First-principles data

In experiments on undoped Y2O3 (bixbyite, Ia-3), the band gap is 5.5 eV. We ran HSE on a Nb atom occupying an Y lattice site in A-type Y<sub>2</sub>O<sub>3</sub> [P-3m1, trigonal] (sublattice concentration 1/18) and found that its theoretical largest energy gap near the Fermi level is 3.074 eV, its theoretical ε(lowest unoccupied) − ε(highest occupied) is 2.374 eV, its net spin magnetisation per cell is 2 μB and its largest atomic spin magnetic moment is 1.491 μB.
We ran HSE on a neutral missing Sc atom in ScGa<sub>2</sub>AlN<sub>4</sub> [Cmmm, orthorhombic] (32 atoms/cell) and found that its theoretical largest energy gap near the Fermi level is 1.433 eV and its theoretical ε(lowest unoccupied) − ε(highest occupied) is 0.000 eV.
We ran r²SCAN+SOC on Be<sub>2</sub>HgZn<sub>3</sub>Te<sub>6</sub> [Cm, monoclinic] and found that its theoretical largest energy gap near the Fermi level is 1.289 eV and its theoretical ε(lowest unoccupied) − ε(highest occupied) is 1.289 eV.
In the lab, undoped Ga2Se3 (β, Cc) shows a band gap of 1.98 eV (300 K, indirect, optical absorption). When a Rh atom occupying a Ga lattice site (site 1 of 2) in beta-Ga<sub>2</sub>Se<sub>3</sub> [Cc, monoclinic] (doped with 25% rhodium) is calculated with r²SCAN, the theoretical largest energy gap near the Fermi level is 0.602 eV and the theoretical ε(lowest unoccupied) − ε(highest occupied) is 0.000 eV.
We ran DFT-LDA on SiBiSe<sub>3</sub> [R-3, rhombohedral] and found that its theoretical largest energy gap near the Fermi level is 0.583 eV and its theoretical ε(lowest unoccupied) − ε(highest occupied) is 0.583 eV.
We ran DD-RSH-CAM on a Br atom occupying a N lattice site (site 1 of 2) in orthorhombic ZnSiN<sub>2</sub> (doped with 12.5% bromine) (remark: doubtful: the cells may differ in a second way, such as a distortion that only some of them made, so their differences needn't come from the stated change) and found that its theoretical largest energy gap near the Fermi level is 2.373 eV and its theoretical ε(lowest unoccupied) − ε(highest occupied) is 2.373 eV.
We ran r²SCAN0 on Al substituting for Sc (site 3 of 3) in Sc5InN6 [P2/m] (1 in 10) and found that its theoretical largest energy gap near the Fermi level is 2.838 eV and its theoretical ε(lowest unoccupied) − ε(highest occupied) is 2.838 eV.
When KNaZn<sub>3</sub>O<sub>4</sub> [Cm, monoclinic] is calculated with HLE17, the theoretical largest energy gap near the Fermi level is 2.413 eV and the theoretical ε(lowest unoccupied) − ε(highest occupied) is 2.413 eV.
We ran GGA-PBEsol on a neutral missing Te atom (site 3 of 5) in a sheet of HfTe<sub>5</sub> (30 atoms/cell) and found that its theoretical largest energy gap near the Fermi level is 0.531 eV and its theoretical ε(lowest unoccupied) − ε(highest occupied) is 0.531 eV.
When a neutral missing Ga atom (site 1 of 5) in InGa<sub>5</sub>P<sub>4</sub>As<sub>2</sub> [Pm, monoclinic] (24 atoms/cell) is calculated with MVS, the theoretical largest energy gap near the Fermi level is 1.759 eV and the theoretical ε(lowest unoccupied) − ε(highest occupied) is 0.000 eV.
When Zn substituting for Ga in Ga2Al2AsSb3 [P-4m2] (1 in 8) is calculated with BEEF-vdW, the theoretical largest energy gap near the Fermi level is 0.272 eV and the theoretical ε(lowest unoccupied) − ε(highest occupied) is 0.000 eV.
When Pb substituting for Mo in MgMoN2 [P63/mmc] (1 in 8) is calculated with GGA-PBEsol, the theoretical largest energy gap near the Fermi level is 0.364 eV and the theoretical ε(lowest unoccupied) − ε(highest occupied) is 0.000 eV.